{"compound": "Zr3Pt4", "space_group": "R-3", "system": "(4-3-11) surface", "method": "DFT (r2SCAN)", "remark": "perhaps lowered by a distortion", "γ_surf [J/m^2]": 1.71}
{"compound": "14H-SiC", "space_group": "P3m1", "system": "(11-21) surface", "method": "DFT (r2SCAN)", "remark": "may be polar", "γ_surf [J/m^2]": 3.27, "expt.": "SiC (phase not stated): mean surface energy 2.8 J/m² (ceramic)"}
{"compound": "Sr4GeAs4", "space_group": "P-43n", "method": "r2SCAN+rVV10", "bulk modulus B_0 [GPa]": 48}
{"compound": "monoclinic Zn3(AsO4)2(011)", "space_group": "P2_1/c", "method": "r2SCAN+rVV10", "VBM depth below vacuum [eV]": 8.03}
{"compound": "Ba3Ti3O8", "space_group": "Cmcm", "system": "neutral O vacancy, O-rich", "method": "DFT (r2SCAN)", "energy of formation [eV]": 5.64}
{"compound": "Al27AsP26", "space_group": "F-43m", "method": "B3LYP", "atomic volume [Å^3/atom]": 21.1}
{"compound": "ReSbO6", "space_group": "Fm-3m", "method": "DFT (r2SCAN)", "volumetric mass density [g/cm3]": 6.16, "cohesive energy E_c [eV per atom]": 4.85}
{"compound": "hexagonal titanium germanide (Ti2Ge)", "space_group": "P-62m", "method": "DFT (r2SCAN)", "volumetric mass density [g/cm3]": 5.74, "energy above the convex hull of competing phases [meV per atom]": -4, "cohesive energy E_c [eV per atom]": 5.09, "DOS at the Fermi level [per eV per atom]": 0.54}
{"compound": "rhombohedral intermetallic Ba2Mg15Al2", "space_group": "R-3m", "method": "DFT (r2SCAN)", "formation energy per atom [eV per atom]": -0.06}
{"compound": "Pb2Bi2Te5", "space_group": "P-3m1", "method": "r2SCAN+rVV10", "elongation ratio of the Wulff shape": 1, "flatness of the crystal's equilibrium form": 2.59, "percentage area of the main crystallographic form in the equilibrium habit [%]": 56, "area-averaged γ of the equilibrium crystal shape (ECS) [J/m^2]": 0.28, "formation energy of a 5 nm nanoparticle [eV per atom]": -0.272, "particle sphericity from the Wulff construction": 0.78}
{"compound": "monoclinic barium technetium oxide (Ba3TcO6)", "space_group": "C2/m", "method": "DFT (r2SCAN)", "remark": "the magnetic order is undecided", "maximum local magnetic moment [Bohr magnetons]": 0.51, "saturation magnetisation μ_0M_s [T]": 0.00, "E(lowest non-FM order) − E(FM) [meV per magnetic atom]": -5}
{"compound": "cubic P4O6", "space_group": "I-43m", "method": "an optimally tuned hybrid", "calculated band-gap energy [eV]": 7.35}
{"compound": "Pr2PtZn", "space_group": "P21/m", "method": "DFT (r2SCAN)", "atomic volume [Å^3/atom]": 25.4}
{"compound": "Hg4CdTeSe4", "space_group": "I-4", "method": "hybrid DFT (HSE06)", "net magnetic moment μ [μ_B/atom]": 0.00}
{"compound": "rhombohedral thallium nickel fluoride (Tl2Ni3F8)", "space_group": "R-3m", "method": "r2SCAN+U", "atomic volume [Å^3/atom]": 16.2}
{"compound": "Hf2Ti2N3", "space_group": "C2/m", "system": "(31-1) surface", "method": "DFT (r2SCAN)", "remark": "on (31−1), O next to Hf, H to Hf and Ti", "r2SCAN dissociative adsorption energy of H2O (adjacent fragments) [eV]": -2.19}
{"compound": "hexagonal intermetallic CeMgRh", "space_group": "P-62m", "method": "DFT (r2SCAN)", "remark": "the magnetic order is undecided", "maximum local magnetic moment [Bohr magnetons]": 0.93, "saturation magnetisation μ_0M_s [T]": 0.18, "Fermi-level spin polarization magnitude [%]": 51}
{"compound": "TiNF", "space_group": "Pmmn", "system": "temperature: 300, carriers: electrons, doping: 19", "method": "DFT (r2SCAN)", "AMSET n-type PF_best/PF_worst at 300 K and the optimal doping for the best axis": 1000, "maximum n-type thermoelectric figure of merit at 300 K for an assumed κ_L": 0.44, "deformation potential Ξ of the conduction band [eV]": 2.5, "ε_inf specified in the AMSET settings": 7.7}
{"compound": "foordite (SnNb2O6)", "method": "DFT (r2SCAN)", "shear modulus [GPa]": 59, "E [GPa]": 150}
{"compound": "Ti2TaPt5", "space_group": "Ibam", "system": "(101) surface", "method": "DFT (r2SCAN)", "workfunction [eV]": 4.79}
{"compound": "orthorhombic magnesium boride (MgB)", "space_group": "Cmcm", "system": "(150) facet", "method": "DFT (r2SCAN)", "γ_surf [J/m^2]": 1.01}
{"compound": "hexagonal Hf5Ge3B", "space_group": "P6_3/mcm", "method": "DFT (r2SCAN)", "formation energy per atom [eV per atom]": -0.80}
{"compound": "orthorhombic magnesium zinc telluride (Mg3ZnTe4)", "space_group": "Pmn2_1", "system": "(230) facet", "method": "r2SCAN+rVV10", "γ_surf [J/m^2]": 0.42}
{"compound": "trigonal BaCoTeO6", "space_group": "P312", "method": "r2SCAN+U", "volumetric mass density [g/cm3]": 5.38, "energy above the convex hull of competing phases [meV per atom]": 3}
{"compound": "Na2ZnRhO4", "space_group": "P2/m", "method": "hybrid DFT (HSE06)", "remark": "the magnetic order is undecided", "net magnetic moment μ [μ_B/atom]": 0.12}
{"compound": "CuNi3O6", "space_group": "Cmmm", "system": "(100) surface", "method": "DFT (r2SCAN)", "γ_surf [J/m^2]": 1.48}
{"compound": "KTlSnSe5", "space_group": "I4/mcm", "method": "the study of doping limits (r2SCAN+rVV10, against HSE06's band edges)", "E_pin(p-type) − E_VBM [eV]": -0.31}
{"compound": "triclinic Ag24PdP7Te32", "space_group": "P1", "method": "r2SCAN+rVV10", "atomic volume [Å^3/atom]": 28.6}
{"compound": "ScAlO3 perovskite", "space_group": "Pnma", "method": "hybrid DFT (HSE06)", "atomic volume [Å^3/atom]": 9.2, "expt.": "volume 9.30 Å³/atom (283 K, diffraction)"}
{"compound": "LaMg3Sb3", "space_group": "P63/mmc", "method": "r2SCAN+rVV10", "atomic volume [Å^3/atom]": 30.9}
{"compound": "orthorhombic intermetallic HfVIr(100)", "space_group": "Cmcm", "method": "DFT (r2SCAN)", "workfunction [eV]": 4.20}
{"compound": "NiIrGe2", "space_group": "Pmn21", "system": "(111) surface, no spin", "method": "DFT (r2SCAN)", "γ_surf [J/m^2]": 1.70}